scheelite SrWO4 (I41/a)
functional: GGA-PBEsol
volume: 14.4 A^3/atom

C12H12Cl4AuN2 (P-1)
functional: r2SCAN+D3(BJ)
volume: 11.6 A^3/atom

Al1 As1 Bi3 Ga3 (Pmm2, #25)
functional: GGA-PBEsol
volume: 29.3 A^3/atom

Ag2 In1 Sb1 Se4 (Fmmm, #69)
functional: GGA-PBEsol
volume: 22.3 A^3/atom

Au1 Sn1 Zr1 (Pnma, #62)
functional: TM
volume: 20.3 A^3/atom

Pd5 V1 (Cmmm, #65)
functional: GGA-PBEsol
volume: 14.2 A^3/atom

orthorhombic BaSiO3, -3.6% biaxial strain parallel to (100)
functional: CHGNet 0.3.0 (machine-learned potential)
volume: 16.0 A^3/atom

F2 Fe1 O8 Sb2 V1 (P-1, #2)
functional: GGA-PBEsol
volume: 12.8 A^3/atom

Au1 Cu2 Ga1 Sc4 (R-3m, #166)
functional: HSEsol
volume: 17.8 A^3/atom

Mg3La2LuN3O3 (C2/m)
functional: GGA-PBEsol
volume: 14.1 A^3/atom

Cu2 Ni1 Ti1 (F-43m, #216)
functional: MACE-MPA-0 (machine-learned potential)
volume: 12.6 A^3/atom

ordered Hf0.5Zr0.5Se5 (Amm2, #38), -1.2% biaxial strain parallel to (001)
functional: r2SCAN+rVV10
volume: 25.7 A^3/atom

Fe8 Mn1 Ni3 (Pmmm, #47), 7.5 GPa
functional: MEAM (force field)
volume: 11.2 A^3/atom

B2 Cr2 Ni1 (Immm, #71)
functional: GGA-PBEsol
volume: 8.6 A^3/atom

weberite-type La3NbO7 (Pnma, #62)
functional: r2SCAN+D3(BJ)-ATM
volume: 15.0 A^3/atom
measured: volume 14.94 Å³/atom (diffraction)

B2 Ir1 (Pmmn, #59), 20 GPa
functional: PET-OMat-S (machine-learned potential)
remark: doubtful: it relaxed to a cell whose proportions differ from the given one's by over 8%
volume: 8.9 A^3/atom

Cr1 H6 La1 (R-3m, #166)
functional: GGA-PBEsol
volume: 9.0 A^3/atom

ordered CrS1.5Se0.5 (P3m1, #156), -0.5% biaxial strain parallel to (0001)
functional: optB88-vdW
volume: 17.2 A^3/atom

B1 Hf4 N4 Sn1 (I4/m, #87)
functional: revTPSS
volume: 12.3 A^3/atom

B4 W1 (Immm, #71)
functional: PET-OMat-S (machine-learned potential)
volume: 8.6 A^3/atom
measured: B4 W1 (P63/mmc): volume 7.42 Å³/atom (diffraction)

MoSeTe (P3m1)
functional: r2SCAN+rVV10
volume: 23.0 A^3/atom

Hf2 S4 Te2 V1 (Cm, #8)
functional: rev-vdW-DF2
volume: 24.2 A^3/atom

ordered SnSe0.25S0.75 (Pm, #6), -3.6% biaxial strain parallel to (010)
functional: HSE
volume: 24.2 A^3/atom

Ni6 Ti7 (R-3m, #166), -0.75% biaxial strain parallel to (0001)
functional: HSE
volume: 13.4 A^3/atom